DFT results

compound, space group, system, method, remark, result, measured
cubic GaN, -, -1.6% biaxial strain in the (001) plane, WC, -, V/N 12 A^3/atom, unstrained GaN (P63mc): volume 11.52 Å³/atom (diffraction)
Ag7Sn, Fm-3m, "+1.5% biaxial strain in the (111) plane, other dimensions held", r²SCAN+SOC, -, "average DOS within approximately ±0.2 eV of the Fermi level 0.248 states/eV per atom; strain energy 5.406 meV per atom; average in-plane normal stress (+ tensile, − compressive) 3.055 GPa", -
Ra3Se4Sr, Cmmm, -, r²SCAN, -, total (electronic + ionic) dielectric constant 13, -
Ge2S3Se, Cm, -, rVV10, -, "a-axis length 10.79 angstrom; lattice constant b 6.021 angstrom; length of lattice vector c 5.882 angstrom; calculated density 3.299 g cm⁻³; mean nearest-neighbour (NN) spacing 2.296 angstrom; ∠(a, c) of the conventional cell 122.4 deg", -
C3GeNb3Sn, R3m, -, HSE06, -, lowest ω_opt(Γ) (< 0 if imaginary) -40.21 cm⁻¹, -
Ge3S2Se, Cmcm, -, r²SCAN, -, electron effective mass m* 0.16 mₑ, -
Co4Ge3SiV4, P-43m, at 16 GPa, PBEsol, -, V/N 12 A^3/atom, -
Al7AsP4Sb2, P1, -, r²SCAN+SOC, -, formation energy from the elements -0.6 eV/atom, -
CuLaMgP2, P3m1, -, PBEsol+D3(BJ), -, formation energy from the elements -0.9 eV/atom, -
IrPt4, I4/m, +1% uniaxial strain along [110], HSE06, -, average DOS within approximately ±0.2 eV of the Fermi level 0.995 states/eV per atom; strain energy 0.635 meV per atom; applied uniaxial stress (σ > 0 for tension) 1.252 GPa, -
Ag2CdS4Sn, Pm, -, PET-OMat-S (machine-learned potential), without LO-TO splitting, maximum zone-center phonon frequency (no LO-TO splitting) 323 cm⁻¹, -
ordered Si0.875Ge0.125, I-42m, -, PET-OMat-S (machine-learned potential), -, V/N 21 A^3/atom, -